DFT results

La₂SrO₄ (#12) / r2SCAN+D3(BJ) (remark: doubtful) / mean electron effective mass 0.77 m_e
AlCu₂Co₂ (#139) / DFT-PBEsol / lowest optical phonon at the zone centre (negative if imaginary) 170.7 cm⁻¹
Ag2CdThTe4 (P2/m) / DSH / theoretical smallest direct gap 1.347 eV
Hf2N2S (Immm), -3.6% uniaxial strain along [010], other dimensions held / DFT (r2SCAN) / energy relative to the unstrained cell 21.71 meV/atom / uniaxial stress, positive in tension -11.81 GPa
NaK₂OI (#123) / hybrid DFT (HSE06) / theoretical band gap 2.51 eV
Be3HgTe4 (P-43m), -3% biaxial strain in the (110) plane / DFT (LDA) / theoretical smallest direct gap 0.704 eV
CaMg₃ (#221), on the lattice of Mg3Y / DFT (r2SCAN) (remark: doubtful) / mean Fermi velocity 7.859 10⁵ m/s
W₃Ta (#71), +2% biaxial strain in the (001) plane / DFT (r2SCAN) / lowest optical phonon at the zone centre (negative if imaginary) 151.7 cm⁻¹
TaCrSrBaO₆ (#216) / SevenNet-l3i5 (machine-learned potential) (remark: not the ground state) / shear modulus (Hill average) 89.09 GPa / Young's modulus (Hill average) 224.8 GPa / highest zone-centre vibration of the computed cell 800.4 cm⁻¹ / energy of mixing from Sr2CrTaO6 and Ba2CrTaO6 in the I4/m structure 7.312 meV/atom / Poisson's ratio (Hill average) 0.262 / longitudinal speed of sound in a polycrystal 6.287 km/s
Al₃RhS₆ (#148), -0.8% uniaxial strain along [0001] / DFT (r2SCAN) / energy relative to the unstrained cell 0.387 meV/atom / uniaxial stress, positive in tension -0.877 GPa
SnZr3STe7 (P3m1), -3.6% biaxial strain in the (0001) plane / MS-PBEl / density of states within about 0.4 eV of the Fermi level 0.369 states/eV per atom
open-framework Si (Si24), +1.6% uniaxial strain along [010], other dimensions held / hybrid DFT (HSE06) / theoretical smallest direct gap 1.166 eV / energy relative to the unstrained cell 3.551 meV/atom / uniaxial stress, positive in tension 3.246 GPa; vs measured: unstrained Si (Cmcm): smallest direct gap = 1.51 eV (single crystal, optical absorption)
AgSrO₂ (#123), +0.8% uniaxial strain along [001] / DFT (LDA) / density of states within about 0.2 eV of the Fermi level 0.162 states/eV per atom / mean Fermi velocity 7.964 10⁵ m/s / energy relative to the unstrained cell 0.436 meV/atom / uniaxial stress, positive in tension 1.215 GPa
CdSrSi (#194) / SCAN / formation energy -0.43 eV/atom
Cd2AgAu5 (I4/mmm) / DFT-PBEsol / volume 17.4 Å³/atom
MoMnTa₈ (#2), at 10 GPa / TM / volume 16.2 Å³/atom
RbRuF6 (R-3m) / vdW-DF2 / theoretical band gap 1.14 eV
FeCd2Ag (P4/mmm) / DFT-PBEsol / theoretical band gap 0.00 eV
MoCu₃As₂ (#115) / r2SCAN+SOC / theoretical band gap 0.00 eV
Hf₃SiC (#221) / hybrid DFT (HSE06) / theoretical band gap 0.00 eV
Cu₂TlCsBr₄ (#23) / r2SCAN+SOC / formation energy -0.98 eV/atom
Al₂La₆O (#225) / DFT (r2SCAN) / lowest optical phonon at the zone centre (negative if imaginary) 18.27 cm⁻¹
arsenopyrite-type IrN₂, -2.4% uniaxial strain along [010] / SevenNet-l3i5 (machine-learned potential) (remark: without LO-TO splitting) / highest zone-center phonon frequency 834 cm-1
Zn₂HgMg₂Te₅ (#160) / DFT (LDA) / hole mass (harmonic mean over directions) 0.190 m_e